First-principles data

MoRhP (Pnma, orthorhombic), compare: mixture / DFT (PBEsol) / volume calculated with the PBEsol functional 13.33 Å³ per atom / energy of formation ΔE$_{f}$ (GGA-PBEsol) -0.697 eV per atom
BaCu$_{2}$O$_{2}$ (I4$_{1}$/amd, tetragonal) / DFT (PBEsol) / K$_{0}$ 77 GPa
nickel(III) oxide hydroxide (NiO(OH)) (Cm, monoclinic), (010)-oriented surface / r2SCAN+U+rVV10 / specific surface energy 1.60 J/m2
Er$_{2}$SnI$_{2}$ (R-3m, rhombohedral) / HSE06 hybrid DFT (remark: 4f levels left out) / computed band gap E$_{g}$ 0.27 eV
Ca3Mg5Si8O24 (P1) / r2SCAN meta-GGA / modulus of rigidity 69 GPa / Young's modulus E 171 GPa
Ag$_{3}$BiSe$_{3}$ (R3c, rhombohedral), (02-21)-oriented surface / r2SCAN+rVV10 (remark: perhaps lowered by a distortion) / specific surface energy 0.48 J/m2
double perovskite strontium magnesium tungstate (I4/m, tetragonal) / HSE06 with spin-orbit coupling where it matters, over all directions / electron band mass 1.45 m_e
LiIrGa (P6$_{3}$/mmc, hexagonal), (11-20)-oriented surface / r2SCAN meta-GGA / vacuum work function 3.86 eV
Rh$_{4}$SiAs$_{3}$ (Pm, monoclinic), (001)-oriented surface / the study of adsorption in HSE06 (starting from r2SCAN's structures) / E$_{ads}$ of CO (HSE06) -0.97 eV
SrCaAl$_{2}$Si$_{2}$N$_{6}$ (P1, triclinic) / HSE06 hybrid DFT / computed band gap E$_{g}$ 4.63 eV
Sr4Se3S (R-3m) / QSGW with the vertex / QP energy gap at the vertex-corrected QSGW level 4.42 eV / minimum vertical gap E$_{g}$,dir at the vertex-corrected QSGW level 5.01 eV
Zr$_{5}$Si$_{4}$ (P4$_{1}$2$_{1}$2, tetragonal), pH: 0 / a Pourbaix diagram (r2SCAN, with tabulated energies of ions and oxides) / Pourbaix decomposition energy at pH 0 and 0.3 V 5.39 eV per atom / dissolved plus gaseous atom fraction on an O- and H-free basis (pH = 0, E = 0.3 V) 0.00 % / V(O-containing solid products)/V(parent) at pH 0, E = 0.3 V 1.8